First-principles data

Crystal	Space group	System	Theory	Remark	Result	measured
Ba$_{5}$P$_{9}$	Fdd2	hydrogen in an interstitial position	r2SCAN+rVV10	-	binding energy for single-H insertion -0.17 eV; excess volume of the cell with one added H atom over the pristine cell 7.3 Å^3; change in the cell's net magnetic moment due to a single hydrogen interstitial 0.00 Bohr magnetons	-
KZr$_{2}$Au$_{3}$Ga$_{3}$	P$\bar{6}$m2	-	r2SCAN	-	volume 22 Å3/atom	-
praseodymium monosilicide (PrSi)	I4$_{1}$/amd	-	revTPSS	4f moments left out	magnetic moment per atom 0.0 μ_B/atom	PrSi (FeB-type orthorhombic, Pnma): saturation moment per atom 1.44 μB (single crystal, 2 K, isothermal magnetisation)
Sc$_{2}$Zr$_{2}$N$_{3}$	C2/m	(31$\bar{1}$) slab	r2SCAN	-	r²SCAN adsorption energy of H -0.98 eV	-
LiAl$_{3}$	P6$_{3}$/mmc	-	PBEsol	-	ρ$_{calc}$ 2.27 g/cm^3; formation energy ΔE$_{cp}$ relative to the most competing phases 25 meV/atom; density of states at the Fermi level 0.34 per eV per atom	-
Mg$_{13}$RuRh$_{6}$Cu$_{21}$In	R3	(0001) slab	r2SCAN	on the Mg6In side of (0001), next to Mg and Ru	final-state energy for CH$_{4}$ dissociation onto adjacent sites (r2SCAN) -0.20 eV	-
SrSbF$_{7}$	P$\bar{1}$	-	r2SCAN	-	magnetic moment per atom 0.0 μ_B/atom	-
Zr$_{2}$Sn	Pnma	(210) slab	r2SCAN	-	work function 4.1 eV	-